## ordered W<sub>0.5</sub>Mo<sub>0.5</sub>Se<sub>2</sub> [P-6m2, No. 187], shear strain of +3.6% between the [1-100] and [11-20] directions
GGA-PBEsol results
computed band-gap energy: 0.74 eV
experimental value: W0.5Mo0.5Se2 (monolayer, P63/mmc): optical gap 1.57 eV (monolayer, 300 K, photoluminescence)

## HfMoV2S8 [P2/m]
MACE-MPA-0 (machine-learned potential) results
remark: without LO-TO splitting
highest Γ-point phonon frequency: 374 1/cm

## AlGa<sub>5</sub>N<sub>6</sub> (aluminum gallium nitride) [P-6m2, No. 187]
PBE+D3(BJ) results
electron band mass: 0.21 m₀

## bcc columbium
GGA-PBE results
DOS at the Fermi level: 1.555 states/eV per atom
mean magnitude of the group velocity on the Fermi surface: 5.787 10⁵ m/s

## simple cubic elemental antimony
PBE+D3(BJ) results
density of states within about 0.4 eV of the Fermi energy: 0.516 states/eV per atom

## Ga<sub>3</sub>In<sub>4</sub>P<sub>6</sub>As [R3m, No. 160]
GGA-PBEsol results
remark: doubtful: the gap is so narrow that the bands may be inverted
reciprocal of the direction-averaged inverse hole effective mass: 0.143 m₀

## CoNiSi<sub>2</sub> (cobalt nickel silicide) [P4mm, No. 99]
DFT-LDA results
ρ<sub>calc</sub>: 6.592 g/cc
⟨d<sub>NN</sub>⟩: 2.318 angstrom
cell parameter a: 3.061 angstrom
lattice parameter c: 4.671 angstrom
average distance from the Co site to its 6 nearest neighbors: 2.322 angstrom

## TaMoC<sub>2</sub> (tantalum molybdenum carbide) [P4/mmm, No. 123], -2% strain applied along the [110] axis
PET-MAD-S 1.6 (machine-learned potential) results
total energy per atom referenced to zero strain: 8.849 meV atom⁻¹
uniaxial stress (tension positive): -13.49 GPa

## iron monoboride [Cmcm, No. 63]
GGA-PBE results
magnetization M: 0.68 μB per atom
experimental value: FeB (Pnma): net moment 0.55 μB/atom (from magnetic isotherms, on a polycrystal)

## Ir-Al-Cu compound IrAl<sub>5</sub>Cu [P-6m2, No. 187]
PET-OMAD-S (machine-learned potential) results
V/N: 14.9 Å³/atom

## Ti-W compound TiW [Cmmm, No. 65], +3% equibiaxial strain in (010)
PET-OMAD-S (machine-learned potential) results
softest optical mode frequency at q = 0 (negative if unstable): 120.0 1/cm

## tantalum(IV) selenide, ultrathin sheet
GGA-PBEsol results
cell parameter a: 3.419 angstrom
⟨d<sub>NN</sub>⟩: 2.585 angstrom
thickness t measured between outermost atomic centres: 3.337 angstrom
minimum first-shell coordination distance d<sub>min</sub> of Se: 2.585 angstrom
largest Se–ligand distance in the first coordination shell: 2.585 angstrom

## Ta<sub>3</sub>CrO<sub>8</sub> (tantalum chromium oxide) [Immm, No. 71]
DFT-LDA results
remark: doubtful: it includes the strain energy of another functional's geometry
enthalpy of formation: -3.06 eV atom⁻¹

## rock-salt gallium mononitride [Fm-3m, No. 225]
r²SCAN results
V/N: 9.4 Å³/atom
experimental value: GaN (P63mc): volume 11.52 Å³/atom (diffraction)

## Mg3STe2 [P-3m1]
MACE-MPA-0 (machine-learned potential) results
Voigt–Reuss–Hill shear modulus: 27.58 GPa
Young's modulus (Voigt–Reuss–Hill average): 69.92 GPa
elastic constant C<sub>11</sub>: 83.73 GPa
elastic constant C<sub>12</sub>: 34.03 GPa
elastic constant C<sub>13</sub>: 30.78 GPa
elastic constant C<sub>33</sub>: 93.21 GPa

## vanadium(IV) selenide, ultrathin sheet, uniaxial strain ε<sub>xx</sub> = -3%, x ∥ shortest lattice vector
GGA-PBE results
vacuum work function: 4.95 eV

## Na2LiSc3S6 [P2/m]
PET-MAD-S 1.6 (machine-learned potential) results
V/N: 18.4 Å³/atom

## manganous iodide [P4/mmm, No. 123]
MACE-MPA-0 (machine-learned potential) results
remark: not the ground state; doubtful: it includes the strain energy of another functional's geometry
enthalpy of formation: -0.27 eV atom⁻¹
experimental value: MnI2 (P-3m1): formation enthalpy -58 kcal/mol (298 K)

## Sr2NbTiO6 [P4/mmm]
GGA-PBEsol results
V/N: 12.4 Å³/atom

## TlNaGeF<sub>6</sub> [F-43m, No. 216]
HSE06@PBE results
computed lowest direct band-gap energy E<sub>dir</sub>: 6.513 eV

## Pt-Cu compound PtCu [R-3m, No. 166], cell parameters taken from PtAg
PW91 results
mean magnitude of the group velocity on the Fermi surface: 7.319 10⁵ m/s

## Y2Sc2InGa2N7 [Imm2]
HSE results
computed lowest direct band-gap energy E<sub>dir</sub>: 2.292 eV

## Fe-Co-Ni compound Fe<sub>2</sub>CoNi [P4/mmm, No. 123]
EAM (force field) results
Voigt–Reuss–Hill shear modulus: 54.23 GPa
Young's modulus (Voigt–Reuss–Hill average): 145.9 GPa
elastic constant C<sub>11</sub>: 177.3 GPa
elastic constant C<sub>12</sub>: 145.8 GPa
elastic constant C<sub>13</sub>: 146.5 GPa
elastic constant C<sub>33</sub>: 177.9 GPa

## ScInAl4N6 [Cm]
GGA-PBEsol results
minimum first-shell coordination distance d<sub>min</sub> of N: 1.890 angstrom
largest N–ligand distance in the first coordination shell: 2.188 angstrom

## GeSi<sub>2</sub>N<sub>4</sub> [Pm, No. 6], under uniaxial strain of +2% in the [010] direction, other dimensions fixed
GGA-PBE results
computed lowest direct band-gap energy E<sub>dir</sub>: 3.777 eV

## HfC [P63/mmc], started as wurtzite
PET-MAD-S 1.6 (machine-learned potential) results
Voigt–Reuss–Hill shear modulus: 107.3 GPa
Young's modulus (Voigt–Reuss–Hill average): 266.1 GPa
E − E<sub>rocksalt</sub>: 247.7 meV atom⁻¹
ν<sub>VRH</sub>: 0.240
experimental value: HfC (Fm-3m): shear modulus 179 GPa (ceramic, 298 K, self-bonded sintered compact), Poisson's ratio 0.18 (298 K); HfC (rock salt, Fm-3m): Young's modulus 424 GPa

## Zn<sub>2</sub>NiO<sub>3</sub> (zinc nickel oxide) [P-3m1, No. 164], -1% equibiaxial strain in (0001)
GGA-PBE results
cell parameter a: 3.009 angstrom
lattice parameter c: 7.475 angstrom
ρ<sub>calc</sub>: 6.727 g/cc
⟨d<sub>NN</sub>⟩: 2.132 angstrom
minimum first-shell coordination distance d<sub>min</sub> of Zn: 2.146 angstrom
largest Zn–ligand distance in the first coordination shell: 2.150 angstrom

## Cd<sub>2</sub>HgZnS<sub>4</sub> (cadmium mercury zinc sulfide) [P3m1, No. 156], -1.6% equibiaxial strain in (0001)
GGA-PBE results
computed band-gap energy: 0.63 eV

## TiWO<sub>5</sub> (titanium tungsten oxide) [Pmn2<sub>1</sub>, No. 31]
GGA-PBE results
V/N: 13.4 Å³/atom

## Ag<sub>5</sub>FBr<sub>4</sub> [I4/mmm, No. 139]
rev-vdW-DF2 results
remark: doubtful: it includes the strain energy of another functional's geometry
enthalpy of formation: -0.54 eV atom⁻¹

## MoSiC<sub>2</sub> [P3m1, No. 156], ordered P3m1 structure with 12% unlike-atom pairs
PET-MAD-S 1.6 (machine-learned potential) results
enthalpy of formation: 0.08 eV atom⁻¹

## carborundum [Pmma, No. 51], at a pressure of 8 GPa
GGA-PBE results
remark: doubtful: the cell's symmetry or starting geometry may have kept it from a lower structure
V/N: 10.2 Å³/atom
experimental value: SiC (R3m) at ambient pressure: volume 10.36 Å³/atom (diffraction)